First-principles data

At the DFT (PBE) level, ThCr2Si2-type BaCo2As2 (I4/mmm) (magnetic moments reversed on every other (001) plane) shows a cell length a of 3.969 angstrom, a cell length c of 12.60 angstrom, a mass density of 6.775 g/cm^3 and a ⟨dNN⟩ of 2.545 angstrom. In the lab, BaCo2As2 (ThCr2Si2-type body-centred tetragonal, I4/mmm) shows a = 3.957, c = 12.67 Å (diffraction).
According to DFT (PBEsol), Sc3Zn2CdGa3O12 (Cm) (uniaxial [010] strain of -1%) has a cell length a of 5.745 angstrom, a unit-cell edge length b of 9.805 angstrom, a cell length c of 8.819 angstrom, a mass density of 5.340 g/cm^3, a ⟨dNN⟩ of 1.976 angstrom and a shortest center-to-vertex distance in the Zn coordination polyhedron of 1.940 angstrom.
According to DFT (PBEsol), SiGe (Ama2) has a cell length a of 3.932 angstrom, a unit-cell edge length b of 11.10 angstrom, a cell length c of 7.860 angstrom, a mass density of 3.899 g/cm^3, a ⟨dNN⟩ of 2.382 angstrom and a shortest center-to-vertex distance in the Si coordination polyhedron of 2.366 angstrom.
According to DFT (PBEsol), CdHg2Te3 (Imm2) has a cell length a of 4.611 angstrom, a unit-cell edge length b of 13.81 angstrom, a cell length c of 6.498 angstrom, a mass density of 7.195 g/cm^3, a ⟨dNN⟩ of 2.816 angstrom and a shortest center-to-vertex distance in the Te coordination polyhedron of 2.813 angstrom.
According to DFT (PBE), ErCoB4 (Pbam) has a cell length a of 5.867 angstrom, a unit-cell edge length b of 11.36 angstrom and a cell length c of 3.353 angstrom.
According to DFT (PBE), Ge2Si (C2/m) (at 4 GPa) has a cell length a of 13.04 angstrom, a unit-cell edge length b of 3.940 angstrom, a cell length c of 5.563 angstrom, a mass density of 4.451 g/cm^3, a ⟨dNN⟩ of 2.373 angstrom and a shortest center-to-vertex distance in the Si coordination polyhedron of 2.330 angstrom.
At the DFT (PBE) level, La2Co9Al16 (Immm) shows a cell length a of 4.015 angstrom, a unit-cell edge length b of 10.99 angstrom and a cell length c of 18.19 angstrom.
According to DFT (PBEsol), 4H-SiC (P6_3mc) (initial space group P63mc, form 1) has a cell length a of 3.078 angstrom, a cell length c of 10.07 angstrom, a mass density of 3.223 g/cm^3, a ⟨dNN⟩ of 1.884 angstrom and a min. NN distance for Si of 1.883 angstrom. Experimentally, it has a = 3.081, c = 10.085 Å (4H) and a density of 3.2 g/cm³ (4-layer polytype, ceramic, sintered, mixed 4H/6H, powder with 1.69 wt% O).
At the DFT (PBE) level, CoNi2B3 (Amm2) ((001)-plane biaxial strain: +1%) shows a cell length a of 9.053 angstrom, a unit-cell edge length b of 2.960 angstrom, a cell length c of 7.242 angstrom, a mass density of 7.145 g/cm^3, a ⟨dNN⟩ of 1.939 angstrom and a shortest center-to-vertex distance in the Co coordination polyhedron of 2.091 angstrom.
According to DFT (PBE), Na3WN3 (Cc) ((010)-plane biaxial strain: +1%) has a cell length a of 13.98 angstrom, a unit-cell edge length b of 11.01 angstrom, a cell length c of 6.496 angstrom, a mass density of 4.401 g/cm^3, a ⟨dNN⟩ of 2.110 angstrom and a shortest center-to-vertex distance in the Na coordination polyhedron of 2.366 angstrom. Experiment gives Na3WN3 (Cc) a = 13.81, b = 10.983, c = 6.395 Å (diffraction, on the paper's own axes).
According to r2SCAN meta-GGA, W7Mo (P-4m2) has a cell length a of 5.063 angstrom, a cell length c of 5.044 angstrom, a mass density of 17.76 g/cm^3, a ⟨dNN⟩ of 2.601 angstrom, a shortest center-to-vertex distance in the W coordination polyhedron of 2.522 angstrom and a longest W bond length in the first coordination shell of 3.100 angstrom.
According to DFT (PBEsol), Co2NiAg (P3m1) (+0.5% uniaxial strain along [0001]) has a cell length a of 2.573 angstrom, a cell length c of 16.92 angstrom, a mass density of 9.741 g/cm^3, a ⟨dNN⟩ of 2.469 angstrom, a shortest center-to-vertex distance in the Ag coordination polyhedron of 2.573 angstrom and a longest Ag bond length in the first coordination shell of 2.754 angstrom.